Formula	Symmetry	Case	Theory	Remark	Result	expt.
monoclinic CuNbO₃	C2/m, #12	+1% (001) biaxial strain	PBEsol	-	lowest q = 0 optical phonon frequency ν_opt (minus sign if imaginary) 35.66 cm⁻¹	-
cubic AlMoNiTi	F-43m, #216	-	PET-OMat-S (machine-learned potential)	-	average volume per atom 14.2 Å^3/atom	-
monoclinic AgMnO₂	C2/m, #12	+2% (100) biaxial strain	TPSS	not the ground state	net magnetization 1.00 Bohr magnetons per atom	-
FeIrNi	I4mm	-	PBEsol+DMFT	-	computed band gap E_g 0.00 eV	-
MgAg2SnTe4	I-4	-1.2% uniaxial strain along [100]	MACE-MPA-0 (machine-learned potential)	-	average volume per atom 34.6 Å^3/atom	-
bismoclite (BiClO)	-	-	r²SCAN+D4	-	computed band gap E_g 3.01 eV	band gap 3.2 eV (indirect)
GaAlO2	R-3m	-1.2% uniaxial strain along [1-100]	HSE06	doubtful	computed band gap E_g 0.87 eV	-
fergusonite LaNbO₄	C2/c, #15	-2.4% (001) biaxial strain	r2SCAN	without LO-TO splitting	top zone-centre optical mode 803 cm⁻¹	unstrained LaNbO4 (monoclinic fergusonite, C2/c): highest zone-centre phonon 803.4 cm⁻¹ (powder, 300 K, Raman spectroscopy)
monoclinic AgAsO₃	C2/m, #12	-	mBJ	-	effective mass of electrons 0.39 m_0	-
full-Heusler AlFe₂Ta	Fm-3m, #225	under 4 GPa pressure	r2SCAN	-	average volume per atom 12.4 Å^3/atom	-
trigonal Ba₂MgO₃	P-3m1, #164	-	MACE-MPA-0 (machine-learned potential)	doubtful: the cell is unstable against strain in DFT	elastic constant C11 69.77 GPa; elastic constant C12 95.84 GPa; elastic constant C13 47.26 GPa; elastic constant C33 144.3 GPa; elastic constant C44 41.90 GPa	-
trigonal Ge₂MgS₂Te	P3m1, #156	-	PET-OMAD-S (machine-learned potential)	-	compression modulus 48 GPa	-
Sc2BiSbO8	Cmmm	-	PBEsol	-	average volume per atom 12.4 Å^3/atom	-
orthorhombic O₄SeTe	Ima2, #46	-	MACE-MPA-0 (machine-learned potential)	-	average volume per atom 16.9 Å^3/atom	O4SeTe (P1): volume 15.14 Å³/atom (diffraction)
monoclinic Br₃LiSn	P2₁/m, #11	+3.38% shear, axes [100] and [010]	r2SCAN	-	static relative permittivity 19.1	-
Hf2RhAl3	R-3m	-	MACE-MPA-0 (machine-learned potential)	without LO-TO splitting	top zone-centre optical mode 384 cm⁻¹	-
tetragonal Mg₂Sr	I4₁/amd, #141	-	PBEsol	-	lattice constant a 6.355 angstrom; cell parameter along the c axis 9.055 angstrom; ρ 2.474 g/cc; mean nearest-neighbour distance 3.361 angstrom; average nearest-neighbor distance around Sr (CN = 16) 3.777 angstrom	-
cubic CrFeTa₂	Fm-3m, #225	+2% (001) biaxial strain	PBEsol	-	D(E) averaged from about 0.2 eV below to about 0.2 eV above E_F 0.532 states/eV per atom; average Fermi velocity 2.809 10⁵ m/s; strain energy per atom 17.96 meV per atom; average in-plane stress (tensile positive) 9.911 GPa	-
orthorhombic O₄PbZr	Cmmm, #65	at the lattice parameters of ZrSnO₄	HSE06	-	computed band gap E_g 3.09 eV	-
tetragonal ordered Mg₀.₅Cd₀.₅Se	P-4m2, #115	-2.4% (001) biaxial strain	HSEsol	-	computed E_g^dir 2.314 eV	-
monoclinic HRbSn	P2₁/m, #11	-	r2SCAN	-	formation energy from the elements -0.27 eV per atom	-
orthorhombic ordered Cs₀.₅Rb₁.₅SbF₅	Amm2, #38	-	LDA	-	ΔE_mix vs. Cmcm Rb₂SbF₅ and Cmcm Cs₂SbF₅ 9.035 meV per atom	-
3R-S₂W	R3m, #160	-	r²SCAN+rVV10	-	computed band gap E_g 1.14 eV	optical gap 2.07 eV (3R)
hexagonal CNb₂Si	P6₃/mmc, #194	-	HSE06	-	average volume per atom 13.7 Å^3/atom	-
monoclinic AgAu₃Pd₆Sn₂	Cm, #8	-	WC	-	formation energy from the elements -0.30 eV per atom	-
rhombohedral ClH₂Lu	R-3m, #166	-	HSE06+D3(BJ)	without LO-TO splitting	top zone-centre optical mode 1411 cm⁻¹	-
hexagonal As₂Ba₂NiZn	P-6m2, #187	-	r2SCAN	doubtful	phonon contribution to the basal-plane electrical resistivity at 300 K 78.44 μΩ·cm; c-axis electron-phonon resistivity at 300 K 663.5 μΩ·cm; electron-phonon coupling constant λ 1.066; electronic MFP λ_e (T = 300 K) 2.999 nm	-
orthorhombic Mg₃O₄V	Cmmm, #65	-	HSE06	not the ground state	net magnetization 0.38 Bohr magnetons per atom	-
tetragonal BaGe₂LaRh₂	P4mm, #99	-	BEEF-vdW	-	formation energy from the elements -0.73 eV per atom	-
hexagonal CCsFO₃Sr	P-6m2, #187	+0.75% (11-20) biaxial strain	PBEsol	-	static relative permittivity 7.5	-
monoclinic CrLa₂MoO₈	C2, #5	-	TM	-	net magnetization 0.17 Bohr magnetons per atom	-
AlGa3P2Bi2	C2	-	mBEEF	doubtful: the gap is so narrow that the bands may be inverted	hole conductivity effective mass (directional harmonic mean) 0.058 m_0	-